Calculated properties

| Compound | Symmetry | Case | Method | Remark | Result | expt. |
|---|---|---|---|---|---|---|
| VTaN2 | P-3m1 | - | MACE-MPA-0 (machine-learned potential) | - | bulk modulus 273 GPa | - |
| MgZnF4 | Cmmm | +1.6% uniaxial strain along [010] | LDA | - | unit-cell edge length a 6.477 angstrom; cell parameter along the b axis 6.610 angstrom; cell length c 3.028 angstrom; calculated density 4.245 g/cm³; mean NN distance 1.975 angstrom; shortest Mg–neighbor distance in the first coordination shell 1.969 angstrom | - |
| wurtzite InN | - | P = 3 GPa | PBE | - | cell volume per atom 16 Å^3/atom | InN (P63mc) at ambient pressure: volume = 15.39 Å³/atom (diffraction) |
| HfTaSiGe | Pm, no. 6 | - | MACE-MPA-0 (machine-learned potential) | - | polycrystalline shear modulus in the Voigt-Reuss-Hill approximation 80.37 GPa; Young's modulus (Voigt–Reuss–Hill average) 204.6 GPa | - |
| GeSi2 | Cm | at 2 GPa | PBE | - | unit-cell edge length a 14.50 angstrom; cell parameter along the b axis 3.891 angstrom; cell length c 9.303 angstrom; calculated density 3.393 g/cm³; mean NN distance 2.371 angstrom; shortest Si–neighbor distance in the first coordination shell 2.345 angstrom | - |
| LiMnSeTe | Cm, no. 8 | -3% uniaxial strain parallel to [100] | PET-OMat-S (machine-learned potential) | doubtful: it relaxed to a cell whose proportions differ from the given one's by over 8% | cell volume per atom 26 Å^3/atom | - |
| CuAu-ordered AlGaN$_2$ | - | (001) biaxial strain, ε = +1% | PBEsol | - | cell volume per atom 11 Å^3/atom | - |
| elpasolite Cs2LiLaCl6 | Fm-3m | +2.25% shear strain between [001] and [110] | PBEsol | - | E$_{strained}$ − E$_{unstrained}$ 0.478 meV per atom; tangential stress 0.230 GPa | - |
| hexagonal ZnTe | P6$_3$mc, no. 186 | - | GW (G0W0@PBEsol) | - | calculated band-gap energy 2.3 eV | ZnTe (P63mc): band gap = 2.3 eV (nanostructure, micro-photoluminescence of single nanowires at room temperature) |
| In$_4$TeSe$_2$S | P3m1, no. 156 | P3m1 ordered phase, 12% dissimilar pairs | PBE+D3(BJ) | - | cell volume per atom 30 Å^3/atom | - |
| Cd$_6$SnSe$_7$ | I4/mmm, no. 139 | lattice parameters set to Pb$_6$SnSe$_7$ values | PBE | - | mean NN distance 2.774 angstrom; ⟨d⟩ from the Cd site to its 6 NNs 3.112 angstrom | - |
| AsSb$_3$Se$_3$Te$_3$ | - | two-dimensional crystal | PBEsol | - | mean NN distance 2.798 angstrom; out-of-plane distance between the outermost atoms 7.224 angstrom; unit-cell edge length a 4.046 angstrom; cell parameter along the b axis 7.020 angstrom; ⟨d⟩ from the As site to its 6 NNs 2.841 angstrom | - |